{"compound": "Cs5Rb3Pt4", "space_group": "Pm", "method": "r2SCAN meta-GGA", "ρ_calc [g/cm3]": 6.13, "ΔE vs. competing phases [meV atom⁻¹]": 60, "atomization energy per atom [eV per atom]": 2.45}
{"compound": "Li2CrMn3As3", "space_group": "C2/c", "method": "r2SCAN meta-GGA", "cell volume per atom [Å3/atom]": 18.0}
{"compound": "LuSCl", "space_group": "Pmmn", "method": "r2SCAN meta-GGA", "cell volume per atom [Å3/atom]": 26.4}
{"compound": "MnCrSeS", "space_group": "Cm", "method": "r2SCAN+rVV10", "maximum local magnetic moment [μB]": 4.22, "magnetic polarization J [T]": 0.00}
{"compound": "Sr2NH (strontium nitride hydride)", "space_group": "R-3m", "method": "r2SCAN+rVV10", "ΔE_f [eV per atom]": -0.81}
{"compound": "HfNi3Al2", "space_group": "P-3m1", "method": "r2SCAN meta-GGA", "net spin moment [μB per atom]": 0.00}
{"compound": "MnTcBr6", "space_group": "P-31m", "method": "r2SCAN+U+rVV10", "theoretical direct gap E_g^dir [eV]": 1.46}
{"compound": "Rb4FeSbCl12", "space_group": "P4/mmm", "method": "r2SCAN+U+rVV10", "maximum local magnetic moment [μB]": 4.07, "magnetic polarization J [T]": 0.00, "energy gain of the FM state over the most stable alternative spin configuration [meV per magnetic atom]": -6}
{"compound": "Hf3Sn2Se8", "space_group": "R-3m", "method": "HSE06 hybrid DFT", "theoretical direct gap E_g^dir [eV]": 0.96}
{"compound": "RbCuCl3", "space_group": "Pbcn", "method": "r2SCAN meta-GGA", "cell volume per atom [Å3/atom]": 25.9, "experiment": "volume = 25.63 Å³/atom (diffraction)"}
{"compound": "BaCu2O3", "space_group": "Fddd", "method": "r2SCAN meta-GGA", "theoretical VBM–CBM gap [eV]": 0.88}
{"compound": "Hf3OsPt4In2", "space_group": "P4/mmm", "method": "r2SCAN meta-GGA", "net spin moment [μB per atom]": 0.00}
{"compound": "MnH2F3(HF2)", "space_group": "C2", "method": "r2SCAN+U+rVV10", "maximum local magnetic moment [μB]": 4.13, "magnetic polarization J [T]": 0.00, "energy gain of the FM state over the most stable alternative spin configuration [meV per magnetic atom]": -11}
{"compound": "VMo3O6", "space_group": "R3", "system": "element: Mo", "method": "PBEsol+U+V (U and V by linear response)", "PBEsol+U+V band gap [eV]": 2.72}
{"compound": "SrPdH3", "space_group": "Pm-3m", "system": "compare: elements", "method": "DFT-LDA", "V_0 (LDA) [Å3/atom]": 10.61, "LDA-calculated formation enthalpy ΔH_f at 0 K [eV per atom]": -0.713}
{"compound": "tetragonal Rh2CoSb", "method": "r2SCAN meta-GGA", "cell volume per atom [Å3/atom]": 14.6}